orthorhombic Fe2CoPt2Ir3 (No. 25), -3% biaxial strain in the (010) plane, other dimensions held; DFT-PBEsol; DOS within ~0.2 eV of EF: 1.133 states/eV per atom; spin polarization near EF: -5.56 %; largest atomic spin magnetic moment: 2.576 Bohr magnetons; ΔE vs. the undeformed cell: 50.59 meV atom⁻¹; mean in-plane stress (negative in compression): -21.53 GPa
trigonal Sr2GeCrO6 (No. 164); r²SCAN+rVV10; DOS within ~0.2 eV of EF: 0.426 states/eV per atom; spin polarization near EF: 100 %; largest atomic spin magnetic moment: 1.708 Bohr magnetons
tetragonal In4GaPAs4 (No. 107); DFT-PBE; DOS within ~0.2 eV of EF: 0.563 states/eV per atom
tetragonal SbVO4 (No. 119); DFT-PBEsol (remark: not the ground state); DOS within ~0.2 eV of EF: 0.347 states/eV per atom; spin polarization near EF: 67.27 %
monoclinic TaTi3Si3Ge (No. 6), +2.4% shear strain between [100] and [010]; optB88-vdW; DOS within ~0.2 eV of EF: 0.612 states/eV per atom; ΔE vs. the undeformed cell: 1.576 meV atom⁻¹; tangential stress: 1.050 GPa
monoclinic tantalum ditelluride (No. 12); r²SCAN+rVV10; DOS within ~0.2 eV of EF: 0.339 states/eV per atom
trigonal PdAgCuBi (No. 156); RPBE; DOS within ~0.2 eV of EF: 0.377 states/eV per atom
tetragonal Cu3Se2 (No. 113), +2% biaxial strain in the (001) plane, other dimensions held; DFT-PBE; DOS within ~0.2 eV of EF: 0.868 states/eV per atom; ΔE vs. the undeformed cell: 6.585 meV atom⁻¹; mean in-plane stress (negative in compression): 2.773 GPa
cubic CaRuO3 (Pm-3m), at 2.5 GPa; BLYP; DOS within ~0.2 eV of EF: 0.473 states/eV per atom; spin polarization near EF: -3.90 %; largest atomic spin magnetic moment: 1.227 Bohr magnetons
MnFeCo2 (Imm2), +2.4% biaxial strain in the (001) plane; DFT-PBEsol; DOS within ~0.2 eV of EF: 0.891 states/eV per atom; Fermi velocity averaged over the Fermi surface: 2.938 10⁵ m/s; spin polarization near EF: 7.55 %; largest atomic spin magnetic moment: 2.844 Bohr magnetons; mean in-plane stress (negative in compression): 8.353 GPa
cubic zirconium diselenide (No. 225); DFT-PBEsol (remark: doubtful); DOS within ~0.2 eV of EF: 0.523 states/eV per atom
orthorhombic CrMnSi2 (No. 31); DFT-PBEsol; DOS within ~0.2 eV of EF: 0.738 states/eV per atom; spin polarization near EF: 67.04 %; largest atomic spin magnetic moment: 0.991 Bohr magnetons
cubic Ca6AuSiN2 (No. 225), on the lattice of Ca6SiGeN2; DFT-PBEsol; DOS within ~0.2 eV of EF: 0.581 states/eV per atom; Hill shear modulus: 41.17 GPa; Young's modulus E in the Hill approximation: 101.2 GPa; stiffness matrix element C11: 119.2 GPa; stiffness matrix element C12: 33.84 GPa; stiffness matrix element C44: 40.18 GPa
monoclinic PdNiGe2 (No. 11); LAK; DOS within ~0.2 eV of EF: 0.320 states/eV per atom
hexagonal niobium diboride, +1% uniaxial strain along [1-100]; DFT-PBE; DOS within ~0.2 eV of EF: 0.339 states/eV per atom; Fermi velocity averaged over the Fermi surface: 8.129 10⁵ m/s; ΔE vs. the undeformed cell: 1.496 meV atom⁻¹; applied uniaxial stress (σ > 0 for tension): 5.007 GPa
Zn2PH (P-6m2), at 6 GPa; WC; DOS within ~0.2 eV of EF: 0.073 states/eV per atom
rhombohedral Sn2PbSi (No. 160); PBEsol+D3; DOS within ~0.2 eV of EF: 0.124 states/eV per atom
monoclinic FeCo2NiB4 (No. 6), +2% biaxial strain in the (010) plane, other dimensions held; DFT-PBEsol (remark: doubtful); DOS within ~0.2 eV of EF: 0.296 states/eV per atom
tetragonal NiAg2Cu4 (No. 107), -4.5% biaxial strain in the (001) plane; optB88-vdW; DOS within ~0.2 eV of EF: 0.392 states/eV per atom
trigonal CoNiCu2 (No. 156); DFT (LDA); DOS within ~0.2 eV of EF: 0.696 states/eV per atom; spin polarization near EF: -34.71 %; largest atomic spin magnetic moment: 1.542 Bohr magnetons
cubic VMnNiSn (No. 216), at 16 GPa; DFT-PBE; DOS within ~0.2 eV of EF: 0.773 states/eV per atom; Fermi velocity averaged over the Fermi surface: 1.509 10⁵ m/s; spin polarization near EF: 23.98 %; largest atomic spin magnetic moment: 0.766 Bohr magnetons
TiTaSiGe (Pmmm), -4.5% biaxial strain in the (001) plane, other dimensions held; DFT-PBEsol (remark: doubtful: the average over energy may be far from the value at the Fermi level itself, and can even change the other way); DOS within ~0.2 eV of EF: 0.483 states/eV per atom
hexagonal Ba2Sn2Se3Te3 (No. 187); DFT (r2SCAN); DOS within ~0.2 eV of EF: 0.369 states/eV per atom
CaCu5-type LaCo5; DFT (LDA); DOS within ~0.2 eV of EF: 1.660 states/eV per atom; spin polarization near EF: -80.09 %; largest atomic spin magnetic moment: 1.508 Bohr magnetons [expt.: ordered moment = 1.76 μB (for Co, 293 K, time-of-flight neutron powder diffraction)]